Calculations on rhombohedral FePt2Ni4 (space group R-3m) with EAM (force field) yield a shear modulus (Hill average) of 57.90 GPa, a Young's modulus (Hill average) of 157.0 GPa, an elastic constant C11 of 281.5 GPa, an elastic constant C12 of 143.8 GPa, an elastic constant C13 of 119.9 GPa and an elastic constant C33 of 300.3 GPa.
With PET-OMat-S (machine-learned potential), we obtain for Ag5AuIn2 (space group C222) a shear modulus (Hill average) of 14.73 GPa, a Young's modulus (Hill average) of 41.63 GPa, a highest zone-centre vibration of the computed cell of 146.6 cm⁻¹, an energy of mixing from Au3In and Ag3In in the I4/mmm structure of -13.71 meV/atom, a Poisson's ratio (Hill average) of 0.414 and a longitudinal speed of sound in a polycrystal of 3.079 km/s.
With DFT-PBEsol, we obtain for tetragonal Ga2AsN (space group P-4m2) a shear modulus (Hill average) of 49.68 GPa, a Young's modulus (Hill average) of 128.7 GPa, an energy of mixing from GaAs and GaN in the F-43m structure of 321.5 meV/atom, a Poisson's ratio (Hill average) of 0.295, a longitudinal speed of sound in a polycrystal of 5.440 km/s and a transverse speed of sound in a polycrystal of 2.932 km/s.
With PET-OMat-S (machine-learned potential), we obtain for monoclinic OsNi3B4 (space group Pm) a shear modulus (Hill average) of 94.81 GPa, a Young's modulus (Hill average) of 255.0 GPa and a highest zone-centre vibration of the computed cell of 743.5 cm⁻¹.
Calculations on fcc aluminum with EAM (force field) yield a shear modulus (Hill average) of 29.43 GPa, a Young's modulus (Hill average) of 78.43 GPa, an elastic constant C11 of 112.7 GPa, an elastic constant C12 of 60.75 GPa, an elastic constant C44 of 32.00 GPa and a Poisson's ratio (Hill average) of 0.333. Experimentally, it has a shear modulus of 26.2 GPa (high purity, annealed), a Young's modulus of 68.9 GPa (wire), a C11 of 108 GPa (fcc), a C12 of 61.3 GPa (fcc), a C44 of 29 GPa (face-centred cubic, literature experiment) and a Poisson's ratio of 0.34 (pure, soft).
With SevenNet-0 (machine-learned potential), we obtain for NaMnFeAs2 (space group Cmme) a shear modulus (Hill average) of 13.40 GPa, a Young's modulus (Hill average) of 36.49 GPa and a highest zone-centre vibration of the computed cell of 310.6 cm⁻¹.
Calculations on orthorhombic ZrSnGeSiO8 (space group Imm2) with MACE-MPA-0 (machine-learned potential) yield a shear modulus (Hill average) of 89.72 GPa, a Young's modulus (Hill average) of 232.1 GPa and a highest zone-centre vibration of the computed cell of 817.2 cm⁻¹.
Calculations on TlInP2S7 (space group C2) with DFT-PBE yield a shear modulus (Hill average) of 6.73 GPa and a Young's modulus (Hill average) of 17.21 GPa.